La₆Li₅O₆I₁₃ (Cm) by r2SCAN meta-GGA => volume 30.9 Å³ per atom
Bi₂GdO₄Cl (P4/mmm) by DFT (PBE) => net moment 0.00 μB per atom
Gd2O2Te (I4/mmm) by DFT (PBE) => volume 20.1 Å³ per atom [experiment: volume = 19.67 Å³/atom (diffraction)]
Fe₂BaO₂S₂ (Pmna), transition: Néel by PBE force theorem, mean field => mean-field Néel temperature by the force theorem 2300 K